* MnNiSi2 (P2_1): the RPA on formation and cohesion (on r²SCAN's orbitals) (remark: from α-Mn) RPA energy of formation ΔEf -0.33 eV atom⁻¹
* B1 YP: the relaxation of a second structure type (r²SCAN+rVV10) computed Kohn–Sham gap change on transformation to the zincblende phase 1.88 eV, volumetric change ΔV/V on adopting the sphalerite (B3) structure 35.6 %
* MgIn2Te2Se2 (C2): r²SCAN crystal density 4.85 g/cc, energy above the convex hull of competing phases 35 meV per atom, E_coh 3.07 eV atom⁻¹
* Na2Cu(SO4)2·6H2O (P2_1/c): r²SCAN+U+rVV10 ΔEf -1.36 eV atom⁻¹
* La4Ge2Bi (I-42d): r²SCAN ΔEf -1.02 eV atom⁻¹
* (211)-oriented cubic antiperovskite Sr3AsN surface: r²SCAN surface energy γ 0.78 J m⁻²
* ZnTaO3 (P-1): G0W0@r²SCAN computed direct–fundamental quasiparticle gap difference (G₀W₀, electron–hole interaction neglected) 0.10 eV
* (210)-oriented rock salt PbSe surface: r²SCAN+rVV10 surface energy γ 0.45 J m⁻²
* Ho2Ru3Ge5 (Ibam): r²SCAN modulus of rigidity (G) 77 GPa, Young's modulus 197 GPa
* (11-24)-oriented EuZnGe surface (P6_3/mmc): r²SCAN work function φ 3.51 eV
* In2Si2O7 (C2/m): r²SCAN+rVV10 ΔEf -2.56 eV atom⁻¹
* MgSb2(PO4)2(OH)2 (P1): r²SCAN crystal density 3.73 g/cc, energy above the convex hull of competing phases 70 meV per atom, E_coh 4.68 eV atom⁻¹
* Na2LiAlF6 (P21/c): r²SCAN atomic volume 10.3 Å^3/atom [experimental value: volume = 10.63 Å³/atom (293 K, diffraction)]
* (001)-oriented Mg5In3 surface (Fmmm): r²SCAN surface energy γ 0.64 J m⁻²
* monoclinic MgWO4: r²SCAN+U bulk modulus B 150 GPa [experimental value: bulk modulus = 160 GPa (wolframite, powder, high-pressure x-ray diffraction)]
* SrPrMgRuO6 (Pc): r²SCAN+rVV10 crystal density 6.21 g/cc, energy above the convex hull of competing phases -33 meV per atom
* Ga2Ge2O7 (P2_1/c): r²SCAN computed Eg (direct) 3.25 eV
* HfPdGa2 (Cmcm): r²SCAN crystal density 10.72 g/cc, energy above the convex hull of competing phases 16 meV per atom, E_coh 4.68 eV atom⁻¹, DOS(EF) 0.42 per eV per atom
* TiRe3 (Immm): PBEsol+DMFT at 600 K with a fixed double counting magnetic-ion PDOS normalized to the total DOS at the poorer DMFT gap edge (0 when the gap is absent or determined by a wide band) 0.00 %
* Mg2TeO5 (C2/c): AFQMC on cohesion (with the RPA's size correction) AFQMC cohesive energy 4.54 eV atom⁻¹, fraction of the cohesive energy due to electron correlation 44 %
* NaC2H3N4·2H2O (P-1): the RPA on formation and cohesion (on r²SCAN's orbitals) RPA energy of formation ΔEf -0.46 eV atom⁻¹, cohesive energy E_coh from ACFDT-RPA 3.93 eV atom⁻¹
* Hf5BN4 (I4/m): r²SCAN magnetization M 0.00 μB/atom
* InVO4 (Cmcm): r²SCAN atomic volume 13.6 Å^3/atom [experimental value: volume = 13.53 Å³/atom (diffraction)]
* Nb4AlC2 (P63/mmc): PBEsol atomic volume 14.1 Å^3/atom